AsGaIn₃P₃ in #38, Hg_Ga center, substitution level 1/4
functional: r2SCAN+D3(BJ)-ATM
calculated widest DOS gap near the Fermi level E_F: 0.716 eV
calculated HOMO-LUMO gap: 0.000 eV

CdHgTe₄Zn₂ in #115, Se_Te center (next to 2 Hg and 2 Zn), with 12.5% selenium
functional: DFT-HSE06
calculated widest DOS gap near the Fermi level E_F: 1.220 eV
calculated HOMO-LUMO gap: 1.220 eV

NaCdSbS3 in C2/c, neutral Cd vacancy (site 1 of 2), 24-atom cell
functional: DFT-HSE06
calculated widest DOS gap near the Fermi level E_F: 1.589 eV
calculated HOMO-LUMO gap: 0.000 eV

As₆Ga₇Sb in #44, As_Ga (q = 0) center (site 1 of 4), supercell size: 28 atoms
functional: DFT-HSE06
calculated widest DOS gap near the Fermi level E_F: 0.403 eV
calculated HOMO-LUMO gap: 0.403 eV

Rb2NaCuF6 in Fm-3m
functional: DFT-r2SCAN
calculated widest DOS gap near the Fermi level E_F: 5.384 eV
calculated HOMO-LUMO gap: 1.912 eV

La3BiO3 in C2/m, Hf substituting for La (site 1 of 3), 1 in 18
functional: DFT-HSE06
calculated widest DOS gap near the Fermi level E_F: 0.764 eV
calculated HOMO-LUMO gap: 0.764 eV
total spin moment m_s of the cell: 1 Bohr magnetons
largest on-site spin moment: 0.064 Bohr magnetons

Ge₂Na₂O₆SZr in #2, middle pair
functional: DSH
calculated widest DOS gap near the Fermi level E_F: 6.021 eV
calculated HOMO-LUMO gap: 6.021 eV

SSeW in #62
functional: HSE06+D3(BJ)
calculated widest DOS gap near the Fermi level E_F: 1.541 eV
calculated HOMO-LUMO gap: 1.541 eV
observed: SSeW (P3m1): optical gap = 1.84 eV (film, 1 layer, photoluminescence band centre)

Cd₄HgMgTe₆ in #8, Cl_Te center (site 1 of 6), substitution level 1/18
functional: AM05
calculated widest DOS gap near the Fermi level E_F: 0.638 eV
calculated HOMO-LUMO gap: 0.000 eV

Lu2SiO5 in P21/c, Na substituting for Lu (site 2 of 2), 1 in 8
functional: DFT-HSE06
calculated widest DOS gap near the Fermi level E_F: 3.817 eV
calculated HOMO-LUMO gap: 1.954 eV
total spin moment m_s of the cell: 2 Bohr magnetons
largest on-site spin moment: 0.518 Bohr magnetons
observed: undoped Lu2SiO5 (C2/c): optical gap = 6.6 eV (8 K)

AgSeTeY in #35
functional: DFT-PBEsol
calculated widest DOS gap near the Fermi level E_F: 0.706 eV
calculated HOMO-LUMO gap: 0.706 eV

kesterite copper zinc tin sulphide, I_S center, with 6.25% iodine
functional: DFT-HSE06
calculated widest DOS gap near the Fermi level E_F: 0.465 eV
calculated HOMO-LUMO gap: 0.000 eV